formula  symmetry  system  observed  functional  remark  result
Sc3Ag3Te2Se4  C2/m  +3.38% shear strain between [001] and [010]  -  DFT (PBEsol)  doubtful: the gap is so narrow that the bands may be crossed or inverted  calculated smallest direct gap 0.750 eV
CsPbI3  Cmcm  +0.8% biaxial strain in the (001) plane  -  B3LYP  -  calculated smallest direct gap 3.541 eV; median energy of the optical transitions 5.967 eV
Be2F3I  Cm  +0.5% axial strain in the [010] direction  -  mBEEF  -  calculated smallest direct gap 5.579 eV
Ca4N2HCl  R-3m  -  -  r²SCAN+D3(BJ)  -  calculated smallest direct gap 2.549 eV
HfZrTiSe6  P312  +1.5% biaxial strain in the (0001) plane  -  vdW-DF-cx  -  calculated smallest direct gap 0.696 eV
PtZrS4  P2/m  +2% equibiaxial strain in (100)  -  PBE0@PBE  -  calculated smallest direct gap 2.479 eV
Bi2Au2O2SSe  P4mm  -  -  HSE06+D3  -  calculated smallest direct gap 1.167 eV
Rb2SBr4  I4/mmm  +4.5% [100]/[001] shear strain  -  hybrid DFT (HSE06)  -  calculated smallest direct gap 3.182 eV; energy relative to the unstrained cell 1.246 meV/atom; shear stress 0.225 GPa
SnCdAgCuSe2Te2  P1  -  -  hybrid DFT (HSE06)  -  calculated smallest direct gap 0.599 eV
Ge3Si  C2/m  +0.5% uniaxial strain along [100]  -  HSE06@PBE  -  calculated smallest direct gap 1.099 eV
ordered Ba0.25Sr0.75O  Pm-3m  -  -  evGW@r²SCAN  -  calculated smallest direct gap 4.777 eV
Zn5MgSe6  R32  -  -  LAK  -  calculated smallest direct gap 1.452 eV
PdCs2S2  Cmc2_1  -  -  DFT (PBEsol)  -  calculated smallest direct gap 1.342 eV
Al5Sb3Se3  Pmm2  +0.8% axial strain in the [010] direction  -  RS-DDH  -  calculated smallest direct gap 1.485 eV
alpha-AgSbS2  C2/c  started as C2  band gap = 1.7 eV (miargyrite)  DFT (PBEsol)  -  calculated smallest direct gap 1.167 eV
C28H30O2S2  P-1  at 1 GPa  -  SCC-DFTB+LJ (tight binding)  -  calculated smallest direct gap 1.509 eV
strontium silicofluoride  R-3  -  -  hybrid DFT (HSE06)  -  calculated smallest direct gap 9.372 eV
TaLi7O6  R3  -  -  TPSS  -  calculated smallest direct gap 4.934 eV
sodium octafluorotantalate  C2/c  -1% equibiaxial strain in (100)  -  hybrid DFT (HSE06)  -  calculated smallest direct gap 7.181 eV
AlRbSe2O8  P-3m1  at 8 GPa  -  mTASK  -  calculated smallest direct gap 5.487 eV
molybdic anhydride  Cmcm  (100) plane strained biaxially by +1.6%, remaining dimensions unchanged  MoO3 (orthorhombic alpha-MoO3, Pnma): smallest direct gap = 3.2 eV (nanostructure, diffuse reflectance spectroscopy)  DFT (r2SCAN)  -  calculated smallest direct gap 1.216 eV
Sr3Ca3HfO8  C2/m  -  -  mBJ  -  calculated smallest direct gap 5.522 eV
C10H6B2F4N4  C2/m  at 4 GPa  -  r²SCAN+rVV10  -  calculated smallest direct gap 3.914 eV
titanite-type CaGe2O5  C2/c  -1.2% equibiaxial strain in (100)  -  hybrid DFT (HSE06)  -  calculated smallest direct gap 4.867 eV
C4H9PO4Se  Pc  -  -  GW (G0W0@HSE06)  -  calculated smallest direct gap 7.287 eV
C5H8Cl8V2O5  P2_1/c  -  -  HSE06+D3(BJ)  -  calculated smallest direct gap 2.098 eV
BeCd2Mg3Se6  P3m1  -  -  DFT-LDA  -  calculated smallest direct gap 1.244 eV
C14H12Cl6Si2  P-1  -  -  HSE06+D3  -  calculated smallest direct gap 5.247 eV
Al4Ga2P3Sb3  P-4m2  -2.4% equibiaxial strain in (001)  -  HSE12s  -  calculated smallest direct gap 1.090 eV; hole mass (harmonic mean over directions) 0.223 m_e
BaZrSe3  I4/mcm  -  -  RS-DDH  -  calculated smallest direct gap 1.203 eV
FeAcO6I  P312  -  -  DFT (PBEsol)  -  calculated smallest direct gap 0.546 eV
SnHg4Te4Se  Cm  -  -  DFT-LDA  -  calculated smallest direct gap 0.416 eV